Compound	Space group	System	Method	Remark	Result	experiment
V2H	I41/amd	-	DFT (PBEsol)	-	density of states N(E) averaged over approximately E<sub>F</sub> ± 0.4 eV 0.684 states/eV per atom	-
cubic cesium cadmium chloride	-	-	TPSS	-	V/N 30.0 Å^3/atom	volume 28.12 Å³/atom (diffraction)
trigonal HgMgS<sub>3</sub>Zn(11-20) surface	P3m1	6.0 Å film	revPBE	doubtful: it includes the strain energy of another functional's geometry	surface energy per unit area 0.34 J/m²	-
alpha-gallium oxide	R-3c	neutral O vacancy (V<sub>O</sub>), 40-atom cell	HSE06@PBE	doubtful: the cell, or its vacuum, may be too small for this result	computed width of the largest electronic gap close to E<sub>F</sub> 3.143 eV; computed gap between the highest occupied and lowest unoccupied levels 3.143 eV	undoped Ga2O3 (α, corundum, R-3c): band gap 5.1 eV